Experimentally, ZrNa2Se3 (C2/m) has a volume of 23.81 Å³/atom (diffraction). When ZrNa₂Se₃ [C2/m] is calculated with r²SCAN, the mean atomic volume is 24 Å^3/atom. We ran GGA-PBE on CsGaTe2 [C2/c] and found that its mean atomic volume is 44 Å^3/atom. We ran r2SCAN+U on ThFeKO₄ [P4/nmm] and found that its mean atomic volume is 14 Å^3/atom. We ran GGA-PBE on Be₄RhNi₃ [Im-3m] and found that its mean atomic volume is 9 Å^3/atom.